| Formula | Symmetry | lab value | Method | Remark | Net magnetic moment [μB/atom] |
|---|---|---|---|---|---|
| YPt2B | I-42d | - | GGA-PBE | - | 0.00 |
| Li2Hg3S4 | C2/m | - | r2SCAN+rVV10 | - | 0.00 |
| Ba2SbCl | R-3m | - | r2SCAN+rVV10 | - | 0.00 |
| Cs3ScSb2 | Ibam | - | r²SCAN | - | 0.00 |
| CoNiB | Fmmm | - | r²SCAN | - | 0.00 |
| Tb2Se2S | Immm | - | r2SCAN+rVV10 | 4f moments left out | 0.00 |
| Y6Ni8Zn15 | Fm-3m | - | r²SCAN | - | 0.00 |
| EuPSO7 | P1 | - | r²SCAN | the magnetic order is undecided | 0.60 |
| NaCu4S3 | R-3m | - | r²SCAN | - | 0.00 |
| Ba3Pb5 | Cmcm | - | r²SCAN | - | 0.00 |
| Fe3Co3Si2 | Pn-3m | Fe1.5Co1.5Si (alloy, Fm-3m): saturation moment per atom 1.405 μB (1.8 K, SQUID magnetometry) | r²SCAN | - | 1.38 |
| Nb2Pb2C | P-3m1 | - | r²SCAN | - | 0.00 |
| NiCrVO6 | Cm | - | r2SCAN+U | - | 0.00 |
| GdPtSi | P63/mmc | - | r²SCAN | - | 0.00 |
| Sr3(CN2)NCl | P3m1 | - | r²SCAN | - | 0.00 |
| Cs4NaI3 | Pm-3m | - | GGA-PBE | - | 0.00 |